Simulation summary

When CoS2 (Pa-3) is measured, the formation enthalpy is -153.13 kJ/mol, or -0.52904 eV/atom (298 K). With revTPSS, we obtain for CoS₂ (space group Pa3̄, No. 205) a ΔE_f of -0.4 eV atom⁻¹. As measured, KCl (Fm-3m) has a formation enthalpy of -436.7 kJ/mol (sylvite, 298 K). Calculations on rocksalt KCl with DFT-PBEsol yield a ΔE_f of -2.0 eV atom⁻¹. In experiments on V2FeO4 (Fd-3m), the volume is 10.79 Å³/atom (diffraction). Calculations on spinel V₂FeO₄ with optB88-vdW yield an atomic volume of 11 Å^3/atom. Experimentally, Cr2(SO4)3 (R-3) has a volume of 12.30 Å³/atom (diffraction). With vdW-DF-cx, we obtain for Cr2(SO4)3 (space group R-3) an atomic volume of 12 Å^3/atom. With DFT (r2SCAN), we obtain for Heusler SnHfNi₂ a ΔE_f of -0.5 eV atom⁻¹. In experiments on CrAs (zincblende, F-43m), the saturation moment per atom is 1.5 μB (film, 300 K, epitaxial on GaAs(001), field in plane, SQUID magnetometry). Calculations on MnP-type CrAs with B3LYP (remark: in its own antiferromagnetic order) yield a magnetization M of 0.0 Bohr magnetons per atom. When GdRh (Pm-3m) is measured, a = 3.435 Å (diffraction). Calculations on GdRh (space group Pm-3m) with vdW-DF-cx yield a cell length a of 3.412 Å. With MS2, we obtain for NiLiPO₄ (space group Pnma, No. 62) a ΔE_f of -2.1 eV atom⁻¹. In the lab, Cu2CdGeS4 (Pmn21) shows a = 7.692, b = 6.555, c = 6.299 Å (diffraction, on the paper's own axes). With optB88-vdW, we obtain for wurtzite-stannite Cu2CdGeS4 (space group Pmn21) a cell length a of 7.764 Å, a b-axis lattice constant of 6.601 Å and a lattice constant c of 6.354 Å. In experiments on I (Cmce), the band gap is 1.3 eV. Calculations on orthorhombic I (space group Cmce) (on the r2SCAN+rVV10 structure) with CAM-B3LYP yield a calculated bandgap energy of 4.2 eV. With PBE+D3, we obtain for Pd₂EuSi₂ (space group I4/mmm, No. 139) a spin magnetic moment of Eu of 6.61 μ_B. With rev-vdW-DF2, we obtain for Co2TiGa (space group Fm-3m) a spin magnetic moment of Co of 0.59 μ_B. Calculations on AlSmO₃ perovskite with B3LYP (remark: 4f levels left out) yield a calculated bandgap energy of 6.8 eV. Experiment gives CeN (Fm-3m) a = 5.02 Å (NaCl type). With PBE+D3, we obtain for CeN (space group Fm3̄m, No. 225) a cell length a of 5.009 Å. With RPA, we obtain for CuCa₂O₃ (space group Immm, No. 71) (structure optimized with r2SCAN+U) (remark: Reuss's bound; only a stand-in for this quantity) a bulk elastic modulus of 118 GPa. Experiment gives MnF2 (P42/mnm) a formation enthalpy of -189 kcal/mol (298 K). Calculations on rutile-type MnF₂ with PBE0 yield a ΔE_f of -2.9 eV atom⁻¹. With optB88-vdW, we obtain for BaCuSeF (space group P4/nmm) an atomic volume of 21 Å^3/atom. Experiment gives As (R-3m) a volume of 21.52 Å³/atom (299 K, diffraction). Calculations on gray As (space group R3̄m, No. 166) with PBE0 (remark: it relaxed far from the starting structure) yield an atomic volume of 31 Å^3/atom. Experimentally, LiF (Fm-3m) has an electronic permittivity of 1.96. With DFT-PBEsol, we obtain for LiF (space group Fm-3m) an ε_∞ of 2.09. Experimentally, K3GdF6 (P21/c) has a = 6.376, b = 6.592 Å (single crystal, single-crystal X-ray diffraction, on the paper's own axes). Calculations on K3GdF6 (space group P21/c) with BLYP yield a cell length a of 6.500 Å, a b-axis lattice constant of 6.733 Å, a lattice constant c of 11.284 Å and a β of 124.17 deg. Measurements on Tl6SI4 (P4/mnc) find a band gap of 2.04 eV. With r2SCAN, corrected for spin-orbit coupling, we obtain for Tl₆SI₄ (space group P4/mnc, No. 128) a calculated minimum direct energy gap of 1.74 eV. With PBE+D3, we obtain for TiOBr (space group Pmmn, No. 59) a ΔE_f of -2.1 eV atom⁻¹. Measurements on Sn4Au (η, PtSn4 type, Aea2) find a formation enthalpy of -39.5 kJ/mol. With DFT-PBEsol, we obtain for eta-Sn₄Au (space group Ccce, No. 68) a ΔE_f of -0.1 eV atom⁻¹. Experimentally, SiC (F-43m) has a bulk modulus of 225 GPa (cubic). Calculations on 3C-SiC (space group F-43m) with RPBE yield a bulk elastic modulus of 206 GPa. Calculations on Li₃BO₃ (space group P2₁/c, No. 14) with DFT (r2SCAN) (remark: of the electrons alone, at long wavelengths) yield a linear birefringence of 0.0668. In the lab, ZnAs2 (P21/c) shows a formation enthalpy of -7.6 kcal/mol (298 K). Calculations on ZnAs2 (space group P21/c) with OFR2 yield a ΔE_f of -0.2 eV atom⁻¹. In experiments on PdSc (Pm-3m), the volume is 17.69 Å³/atom (diffraction). With optB88-vdW, we obtain for PdSc (space group Pm3̄m, No. 221) an atomic volume of 18 Å^3/atom. Calculations on C14 ScFe2 (space group P63/mmc) with vdW-DF3-opt2 yield a ΔE_f of -0.3 eV atom⁻¹. With optB86b-vdW, we obtain for Ba₂B₁₀O₁₇ (space group P1̄, No. 2) a ΔE_f of -2.7 eV atom⁻¹. Calculations on CuFeS2 (space group I-42d) with PBE0 (remark: without LO-TO splitting) yield a highest-frequency Γ mode without LO–TO splitting of 358 1/cm. In the lab, Mg2Ge (Fm-3m) shows a C44 of 46.5 GPa. Calculations on antifluorite Mg₂Ge (space group Fm3̄m, No. 225) with rVV10 yield a second-order elastic constant C33 of 104 GPa, a second-order elastic constant C44 of 41.2 GPa and a second-order elastic constant C66 of 41.2 GPa. As measured, Mg2Si (Fm-3m) has a Debye temperature of 450 K (300 K). With revTPSS, we obtain for β-Mg₂Si a longitudinal sound velocity of 7.70 km s⁻¹, a shear-wave speed of 4.83 km s⁻¹ and a T_Debye of 572 K.